1. GeBiTe₂Se [C2], (001)-plane biaxial strain: +0.5%: HSE06+D3(BJ) V/N 30 Å³/atom
2. Nb₂Ta₂CN₂ [Imm2]: DFT (LDA) V/N 12 Å³/atom
3. Ba₂CuZn [R3m]: r²SCAN+D3(BJ) V/N 37 Å³/atom
4. AgZnVO₄ [I4̄], (100)-plane biaxial strain: -0.8%: hybrid DFT (HSE06) V/N 16 Å³/atom
5. ZrSnSSe₃ [P3m1], pressure: 1.5 GPa: optB88-vdW V/N 25 Å³/atom
6. ordered AlAs₀.₂Sb₀.₈ [R3m], under uniaxial strain of +1% in the [11̄00] direction: DFT-PBEsol V/N 28 Å³/atom
7. InTaO₄ (indium tantalate) [Cmmm], (001)-plane biaxial strain: +1.5%: hybrid DFT (HSE06) V/N 13 Å³/atom; vs experimental value: unstrained InTaO4 (P2/c): volume = 11.98 Å³/atom (diffraction)
8. LaCuO3 [R-3c], -1.2% uniaxial strain along [11-20]: MACE-MPA-0 (machine-learned potential) V/N 12 Å³/atom; vs experimental value: unstrained LaCuO3 (R-3c): volume = 11.54 Å³/atom (diffraction)
9. BaLaAgO₄ [I4mm]: DFT-PBEsol V/N 15 Å³/atom
10. rock-salt magnesium oxide, (110)-plane biaxial strain: +2.4%: PET-OMat-S (machine-learned potential) V/N 10 Å³/atom; vs experimental value: unstrained MgO (Fm-3m): volume = 9.35 Å³/atom (300 K, diffraction)
11. TiNiSi₄ [R3̄m], under uniaxial strain of -1.5% in the [112̄0] direction: DFT-PBEsol V/N 14 Å³/atom
12. PdSn2 [Fm-3m], -1.5% uniaxial strain along [001]: hybrid DFT (HSE06) V/N 23 Å³/atom; vs experimental value: unstrained PdSn2 (I41/acd): volume = 21.37 Å³/atom (diffraction)
13. Ba2LaTaO6 [R-3]: DFT (r2SCAN) V/N 16 Å³/atom
14. YSc3Ge4 [Cm]: SevenNet-0 (machine-learned potential) V/N 20 Å³/atom
15. Cd₄MgSe₄Te [Imm2]: r²SCAN+rVV10 V/N 29 Å³/atom
16. NiO2 [P63mc], -1.5% biaxial strain in the (0001) plane: HSE06+D3 V/N 10 Å³/atom
17. Cd4Hg2S3Se3 [Cm]: HISS V/N 27 Å³/atom
18. Hf₃C₂P [P3̄m1]: r²SCAN+D3(BJ)-ATM V/N 14 Å³/atom
19. Sr₃Mg₂Cu₂As₄ [P3̄m1]: PET-OMat-S+D3(BJ) (machine-learned potential) V/N 23 Å³/atom
20. Ba₃SrCa₄Sn₄ [Pm]: DFT-PBEsol V/N 36 Å³/atom
21. LuBrI₂ [P2₁/m]: rev-vdW-DF2 V/N 37 Å³/atom
22. ScIn₂Al [P4/mmm]: DFT-PBEsol V/N 20 Å³/atom
23. YSc₂InN₄ [Pmm2], (010)-plane biaxial strain: -1%: DFT (r2SCAN) V/N 12 Å³/atom
24. TaPd₄ [I4/m]: DFT-PBEsol V/N 15 Å³/atom